First-principles data

r²SCAN gives Ba₂BiInO₆ [Fm3̄m, cubic] a volume of 15.2 Å³/atom.

GGA-PBE predicts that CaY₂As₂ [P4/mbm, tetragonal] has a volume of 24.6 Å³/atom.

GGA-PBE gives K₃LuCl₆ [P2₁/c, monoclinic] a volume of 30.7 Å³/atom.

GGA-PBE predicts that Cu2GeSe3 [P3] has a volume of 22.7 Å³/atom. In the lab, Cu2GeSe3 (Cc) shows a volume of 21.48 Å³/atom (293 K, diffraction).

optB86b-vdW predicts that PtTeI₈ [P2, monoclinic] has a volume of 37.6 Å³/atom.

r2SCAN+rVV10 predicts that BiInSe₂ [P3̄m1, trigonal] has a volume of 28.9 Å³/atom.

r²SCAN gives LuW₅B₄ [Pmmm, orthorhombic] a volume of 12.0 Å³/atom.

r2SCAN+U gives MnO [Pbca, orthorhombic] a volume of 13.9 Å³/atom. When MnO (Fm-3m) is measured, the volume is 10.96 Å³/atom (diffraction).

r²SCAN predicts that Rb₂K₅Br₇ [Immm, orthorhombic] has a volume of 40.3 Å³/atom.

r²SCAN predicts that CrS₃ [Pnnm, orthorhombic] has a volume of 18.2 Å³/atom.

r²SCAN predicts that SrLaCrRuO6 [P21] has a volume of 12.0 Å³/atom.

r2SCAN+rVV10 gives TaI3Br [C2/m] a volume of 34.6 Å³/atom.

r²SCAN predicts that KLiFe₂O₄ [Pc, monoclinic] has a volume of 14.4 Å³/atom.

r²SCAN gives CoAlSi [Pnma] a volume of 12.5 Å³/atom.

GGA-PBE gives MnTe₂ [Pa3̄, cubic] a volume of 24.2 Å³/atom. In experiments on it, the volume is 27.89 Å³/atom (diffraction).

r2SCAN+U predicts that CaNi(SeO₃)₂ [P2₁/c, monoclinic] has a volume of 12.7 Å³/atom.

GGA-PBEsol predicts that CuAs2O6 [P-31m] has a volume of 9.9 Å³/atom.

r2SCAN+D4 gives Se₂Br₂·H₂O [P1̄, triclinic] a volume of 21.5 Å³/atom.

GGA-PBE predicts that CrPt₂Zn₂ [I4mm, tetragonal] has a volume of 14.6 Å³/atom.

r2SCAN+rVV10 gives GeO2 [P-3m1] a volume of 10.8 Å³/atom. In the lab, GeO2 (P42/mnm) shows a volume of 9.26 Å³/atom (diffraction).

r2SCAN+rVV10 gives NaAgAl₂Se₄ [I4̄, tetragonal] a volume of 25.1 Å³/atom.

GGA-PBE predicts that RbLiBe₂Cl₆ [P1, triclinic] has a volume of 24.9 Å³/atom.

r²SCAN predicts that Ti₅Be₂B₄ [Immm, orthorhombic] has a volume of 11.0 Å³/atom.

r²SCAN gives HfBe₂ [P6/mmm, hexagonal] a volume of 13.1 Å³/atom.

r2SCAN+U gives Sr₂FeTaO₆ [I4/m, tetragonal] a volume of 12.5 Å³/atom. In the lab, Sr2FeTaO6 (P21/c) shows a volume of 12.57 Å³/atom (diffraction).

r²SCAN predicts that CsEuF₃ [Pnma, orthorhombic] has a volume of 21.6 Å³/atom.

r2SCAN+rVV10 gives Na₂ZnS₂ [Ibam, orthorhombic] a volume of 20.5 Å³/atom.

r2SCAN+rVV10 predicts that Li2SO4·H2O [P21] has a volume of 9.9 Å³/atom. Experimentally, it has a volume of 10.33 Å³/atom (diffraction).

r²SCAN predicts that La2Cu2Br [P-6m2] (no spin) has a volume of 26.1 Å³/atom.

r2SCAN+rVV10 predicts that rhombohedral BiAlO₃ has a volume of 11.0 Å³/atom.

r2SCAN+rVV10 gives BaSn₂IF₅ [Pmma, orthorhombic] a volume of 19.9 Å³/atom.

HSE06 predicts that BaZnGeO₄ [P6₃, hexagonal] has a volume of 16.0 Å³/atom.